DFT results

Crystal; Space group; Case; lab value; Method; Result
rhombohedral zinc metasilicate (ZnSiO₃); R3c; -; ZnSiO3 (C2/c): volume 11.05 Å³/atom (diffraction); r²SCAN+D3(BJ); average volume per atom 8 Å³/atom
H-phase Ti₂AlN; -; ε_biax = -1% in the (0001) plane; -; r²SCAN; lattice strain Δd/d0 of the (0001) planes 0.599 %